Formula & Symmetry & System & Functional & Remark & Result & observed \\
\hline
In2SiGeO7 & No. 4 & - & r²SCAN+D3(BJ) & doubtful & harmonic mean of the directional hole effective masses 2.561 m_0 & - \\
CdSn3TeSSe2 & Amm2 & on the lattice of CdZn3TeSSe2 & r2SCAN meta-GGA & - & mean nearest-neighbor separation 2.589 Å; ⟨dNN⟩ (Sn site, 4-fold coordination) 2.677 Å & - \\
Y4BiP2Se & No. 10 & - & MACE-MPA-0 (machine-learned potential) & - & E_f -1.5 eV/atom & - \\
cubic antiperovskite Ca3SnO & - & -0.75% biaxial strain in the (111) plane & HSE06 hybrid DFT & - & calculated lowest direct bandgap 0.369 eV; strain energy per atom 1.191 meV/atom; mean in-plane normal stress in the tension-positive convention -1.147 GPa & - \\
MgTiRhGa & No. 216 & - & DFT (PBEsol) & - & elastic stiffness coefficient c44 100.5 GPa; Poisson's ratio (Hill) 0.337 & - \\
CsNaLiTaS4 & No. 82 & at 4 GPa & HSE06 hybrid DFT & - & V/N 25 Å³/atom & - \\
Ca3Hf2PbO9 & No. 164 & - & DFT (PBEsol) & without LO-TO splitting & highest-frequency Γ mode without LO–TO splitting 834 1/cm & - \\
W2VB4 & No. 71 & - & PET-OMAD-S (machine-learned potential) & - & E_f -0.6 eV/atom & - \\
InAsO4 & No. 141 & - & DFT (PBEsol) & - & min. optical phonon freq. at Γ (imag. as negative) 60.02 1/cm; mean electronic dielectric constant ε∞ 4.136; zero-frequency electronic refractive index (directional average) 2.034; Δn (ne − no) 0.147 & - \\
SnSiC & No. 44 & on the lattice of GeSiC & DFT (PBEsol) & without LO-TO splitting & highest-frequency Γ mode without LO–TO splitting 763 1/cm & - \\
Li2ZnBr4 & No. 111 & - & r2SCAN meta-GGA & - & ε(0) 5 & - \\
Sc4TiO8 & C2/m & +1.5% biaxial strain in the (010) plane & MACE-MPA-0 (machine-learned potential) & - & V/N 13 Å³/atom & - \\
WTiSiGe3 & No. 8 & - & PET-OMAD-S (machine-learned potential) & - & E_f -0.3 eV/atom & - \\
YAlO3 & No. 62 & - & BEEF-vdW & - & V/N 10 Å³/atom & YAlO3 (P63/mmc): volume = 12.34 Å³/atom (diffraction) \\
Laves phase RbBi2 & - & - & DFT (PBEsol) & - & E_f -0.3 eV/atom & - \\
CaAgSb & No. 186 & - & PET-OMAD-S (machine-learned potential) & - & V/N 24 Å³/atom & CaAgSb (Pnma): volume = 24.75 Å³/atom (diffraction) \\